Simulation summary

Ga1 P1 Si6 (space group R3m); r2SCAN; B_0 91 GPa
zircon-type NbBO4; TASK; computed direct–fundamental bandgap difference (TASK) 0.02 eV
Zr30In5Bi18O (space group P-31m), (0001) surface; r2SCAN; surface energy σ 0.77 J/m^2
B1 In1 Mg2 O5 (space group Pbam); r2SCAN+rVV10; E_f -2.66 eV/atom
Lu8 O21 Si4 (space group P1); DD-r2SCANH with spin-orbit coupling; computed E_gap 7.69 eV
Cl1 La1 O1 (space group R-3m); r2SCAN; shear modulus G 13 GPa; modulus of elasticity 33 GPa
Na1 O6 Pa1 Sr1 Zr1 (space group P2_1); r2SCAN; B_0 115 GPa
CuInZrSe2S (space group Cmcm); r2SCAN+rVV10; E_f -1.03 eV/atom
(12-31)-oriented Ba3 Hf1 S3 Se4 Sn1 surface (space group P6_3); r2SCAN+rVV10; surface energy σ 0.58 J/m^2
AgCuSc2O4 (space group R-3m); r2SCAN+rVV10; magnetic moment 0.00 Bohr magnetons per atom
B2 W1 (space group P-6m2); r2SCAN; atomic volume 9.3 Å3/atom [experimental value: B2 W1 (P6/mmm): volume 8.03 Å³/atom (diffraction)]
N2 Ti1 V2 Zn1 (space group P6_3/mmc); r2SCAN; atomic volume 11.0 Å3/atom
Cs1 I3 Li2 (space group Cmcm); r2SCAN+rVV10; density ρ 4.11 g/cm^3; energy above the convex hull of competing phases 1 meV/atom; E_coh per atom 2.91 eV/atom
Nb2 O19 P3 Ta1 Ti2 (space group P1); r2SCAN; E_f -2.82 eV/atom
Fe3Co4Al (space group R-3m); r2SCAN; mean formation energy of a set of vacancies 1.90 eV
Mg5Al2Te8 (space group I-4m2); derived from HSE06, and from the study of doping limits (r2SCAN+rVV10, against HSE06's band edges); energy difference between the n-type and p-type doping limits 1.10 eV
K3RaSrBi3S8 (space group R-3m); r2SCAN+rVV10; atomic volume 28.0 Å3/atom
Ba2 Ni1 O4 (space group I4/mmm); r2SCAN (remark: the magnetic order is undecided); magnetic moment 0.11 Bohr magnetons per atom
Ge1 Nb2 Se4 (space group P2_1/c); r2SCAN+rVV10; density ρ 6.11 g/cm^3; energy above the convex hull of competing phases 24 meV/atom; E_coh per atom 4.88 eV/atom; density of states at the Fermi level 0.04 per eV per atom
Co1 Na1 O4 Ti1 (space group Pmmn), element: Na, temperature: 600, vacancies: 2; PET-MAD corrected by r2SCAN, by classical dynamics; log₁₀ D*(Na) (value or upper bound, 600 K, 2% Na vacancies, MD with a DFT-corrected MLIP) -5.03 cm²/s; log σ_ion (or upper bound) for Na at T = 600 K and 2% Na-site vacancy concentration -0.02 log₁₀ of S/cm; activation energy for Na diffusion with 2% Na vacancies from MD with a DFT-corrected potential 0.18 eV
KLaBiScO6 (space group Pc); r2SCAN; E_f -2.55 eV/atom
Ru4Ir6Sb11Te9 (space group P1); r2SCAN; magnetic moment 0.00 Bohr magnetons per atom
Cu2 Ga2 Sr1 (space group I4/mmm); r2SCAN; magnetic moment 0.00 Bohr magnetons per atom
Cs1 Ga1 Si9 Te2 Zr6 (space group P-4m2); r2SCAN+rVV10; ⟨γ⟩_Wulff 0.71 J/m^2; percentage of total facet area from the dominant form in the equilibrium morphology 69 %; equilibrium crystal shape (ECS) flatness 4.33; elongation of the equilibrium crystal shape 1; degree of sphericity of the equilibrium crystal habit 0.65; formation energy of a 5-nanometer particle -0.635 eV/atom
X1-Tb2SiO5, ion: Cu, by: interstitial, directions: 1; HSE06 (on a learned potential's structures, which DFT didn't relax again where its forces were small, with any size correction from that potential's own relaxations, and in HSE06's lattice); HSE06 migration barrier of interstitial Cu along the lowest-energy path 0.74 eV
Be3 Te4 Zn1 (space group Pmn2_1); r2SCAN; B_0 56 GPa
Bi2 S3 (space group P6_3mc); HSE06; computed E_gap 1.23 eV [experimental value: Bi2 S3 (orthorhombic, Pnma): band gap 1.3 eV]
BaAu2Sn (space group P63/mmc); r2SCAN; shear modulus G 18 GPa; modulus of elasticity 49 GPa
(210)-oriented Cd1 Hg3 Se4 surface (space group Pmn2_1); r2SCAN+rVV10; surface energy σ 0.30 J/m^2
Al7 Pt1 Rh1 Ti1 (space group I4mm); r2SCAN; magnetic moment 0.00 Bohr magnetons per atom
N2 Tl2 Zr3 (space group P-3m1); r2SCAN; E_f -1.12 eV/atom
Ga2 Ge1 Pd4 Rh1 (space group Pbam); r2SCAN+rVV10; shear modulus G 46 GPa; modulus of elasticity 128 GPa